| Crystal | Space group | Case | Method | Result | experiment |
|---|---|---|---|---|---|
| ZrGe2C3 | Imm2 | - | r2SCAN | density 5.607 g/cm³; mean distance to the nearest neighbour 2.016 Å; lattice constant a 3.334 Å; lattice constant b 10.23 Å; lattice constant c 4.734 Å; mean distance from the Ge site to its 4 nearest neighbours 2.003 Å | - |
| Cu2Ta | P6/mmm | - | r2SCAN | density 12.62 g/cm³; mean distance to the nearest neighbour 2.500 Å; lattice constant a 4.237 Å; lattice constant c 2.607 Å; mean distance from the Ta site to its 14 nearest neighbours 2.748 Å | - |
| Se5Ti4 | I4/m | - | r2SCAN | density 5.722 g/cm³; mean distance to the nearest neighbour 2.541 Å; lattice constant a 8.143 Å; lattice constant c 5.132 Å; mean distance from the Se site to its first shell of neighbours 2.604 Å | - |
| BaSrICl3 | R3m | - | r2SCAN | density 3.574 g/cm³; mean distance to the nearest neighbour 3.069 Å; lattice constant a 5.027 Å; lattice constant c 29.18 Å; mean distance from Cl to its 4 nearest neighbours 3.146 Å; mean distance from I to its 4 nearest neighbours 3.488 Å | - |
| Cd2Mg2S3Se | Pmm2 | - | r2SCAN | density 3.751 g/cm³; mean distance to the nearest neighbour 2.495 Å; lattice constant a 4.133 Å; lattice constant b 4.143 Å; lattice constant c 11.60 Å; mean distance from the Mg site to its 4 nearest neighbours 2.485 Å | - |
| CoRhTiZn | F-43m | at p = 20 GPa | r2SCAN | density 9.593 g/cm³; mean distance to the nearest neighbour 2.491 Å; mean distance from the Ti site to its 12 nearest neighbours 2.620 Å | - |
| beta-YPS | - | - | r2SCAN | density 4.004 g/cm³; mean distance to the nearest neighbour 1.741 Å; lattice constant a 6.883 Å; lattice constant b 8.993 Å; lattice constant c 4.736 Å; β of the conventional cell 101.8 ° | density 4.05 g/cm³ (keiviite, monoclinic, thortveitite group), a = 6.875, b = 8.97, c = 4.721 Å (powder diffraction, on the paper's own axes) |
| BrKPdS6 | P312 | - | PBEsol | density 2.995 g/cm³; mean distance to the nearest neighbour 2.494 Å; lattice constant a 5.565 Å; lattice constant c 8.633 Å; mean distance from the S site to its 2 nearest neighbours 2.387 Å | - |